formula	symmetry	system	experiment	method	remark	atomic volume [Å3/atom]
cubic MoCu₃Te₄	P4̄3m	-	-	mBEEF	-	25.6
Sr3Ga2Cu2O5Se2	I4/mmm	+0.5% uniaxial strain along [100]	-	DFT-r2SCAN	-	15.0
rhombohedral TaTe₂	R3̄m	-	TaTe2 (C2/m): volume 26.32 Å³/atom (diffraction)	r2SCAN+D3(BJ)	-	27.3
tetragonal Pd₂CuSn	P4/mmm	-	-	PET-OMAD-S (machine-learned potential)	-	15.0
tetragonal EuRu₂SiP	I4mm	-	-	PET-OMat-S (machine-learned potential)	-	17.1
orthorhombic CaLaIrPt	Amm2	-	-	vdW-DF-cx	-	22.7
monoclinic Y₂Mn₂Ga₂B	C2/m	-	-	PET-OMat-S (machine-learned potential)	-	17.4
Li2BaSiO4	I-42m	+1% biaxial strain in the (100) plane	unstrained Li2BaSiO4 (P63cm): volume 12.55 Å³/atom (298 K, diffraction)	DFT-PBEsol	-	12.3
monoclinic Sr₂Bi₂O₇	C2/m	-	-	DFT-PBEsol	-	19.4
rhombohedral BaLi₄Sb₂	R3̄m	-	-	DFT-r2SCAN	-	24.8
Mo3Co3Al2	R32	-	-	DFT-HSE06	-	13.0
orthorhombic Pd₅Bi	Cmme	-	-	DFT-r2SCAN	-	16.4
monoclinic RbKCo₄Te₄	C2/m	spin-paired calculation	-	DFT (LDA)	-	22.3
tetragonal BeMnO₂	I4̄2d	-	-	DFT-r2SCAN	not the ground state	9.6
Ti4SnSiC2	P-6m2	+0.5% uniaxial strain along [11-20]	-	r2SCAN+D3(BJ)-ATM	-	13.8
tetragonal CoPtNi₃Al₅	I4mm	biaxially strained by +1.5% in the (001) plane	-	DFT-PBEsol	-	12.2
orthorhombic Lu₂Pt₃Pd₃	Pmmm	-	-	TM	-	16.4
ZnSnGePAs	P1	-	-	DFT-HSE06	-	22.0
BeCd3S2Se2	R3m	-	-	PET-MAD-S 1.6+D3(BJ) (machine-learned potential)	-	23.7
tetragonal Ti₂CrIr₂NiAl₂	P4̄m2	-	-	DFT (LDA)	-	13.1
orthorhombic Ti₃Co₃RuAl	C222₁	-	-	DFT-PBEsol	-	12.8
hexagonal Nb₄Au₃	P6/mmm	-	-	DFT-r2SCAN	-	17.8
orthorhombic Sr₄GaSi₃	Pmm2	-	-	DFT-r2SCAN	-	28.6
monoclinic Sn₃STe₂	Cm	-	-	DFT-PBEsol	-	28.4
C2H4Sb4	P21/c	+1% biaxial strain in the (010) plane	-	rVV10	-	18.7
orthorhombic CBrF₃	Cmc2₁	-	CBrF3 (P21/c): volume 17.63 Å³/atom (2 K, diffraction)	rev-vdW-DF2	-	17.2
Ta5Sn	Cmmm	-	-	PET-MAD-S 1.6 (machine-learned potential)	-	18.4
hexagonal Ti₄AlSiC₂	P6̄m2	-	-	DFT-r2SCAN	-	13.4
CsSnBr3	P4/mbm	+3% biaxial strain in the (001) plane	-	PET-OMat-S (machine-learned potential)	-	42.5
cubic Pd₃Al	Pm3̄m	-	-	DFT-PBEsol	-	14.3
Rb2NaNiF6	Fm-3m	-	-	DFT-PBEsol	-	14.5
monoclinic CdMnSe₂	Cm	biaxially strained by +0.8% in the (001) plane	-	DFT-PBEsol	-	26.0